Simulation summary

* ilmenite-type CaSnO3, Pb_Sn, 1 in every 8 substituted: LC-ωPBE computed widest gap near the Fermi level 9.863 eV, computed gap between filled and empty levels 9.863 eV [experimental value: undoped CaSnO3 (R-3): band gap = 4.4 eV (powder, optical absorption)]